DFT results

Calculations on ZnFeO₂ (space group P4/mmm, No. 123) with DFT (r2SCAN) yield an electronic density of states at the Fermi level N(EF) of 0.599 states/eV per atom, a Fermi-surface average of vF of 2.123 10⁵ m/s, a spin polarisation in the vicinity of the Fermi level of -97.83 % and a maximum local spin moment of 3.498 μ_B.

When K4ZnP2 (R-3m) is measured, a = 5.664 Å (single crystal, single-crystal X-ray diffraction). With DFT (r2SCAN), we obtain for K₄ZnP₂ (space group R-3m, No. 166) a lattice parameter along the a axis of 5.631 angstrom, a lattice constant c of 26.10 angstrom, a density ρ of 1.972 g/cc, a nearest-neighbor distance averaged over all atoms of 2.828 angstrom, a shortest center-to-vertex distance in the Zn coordination polyhedron of 2.194 angstrom and a longest Zn bond length in the first coordination shell of 2.194 angstrom.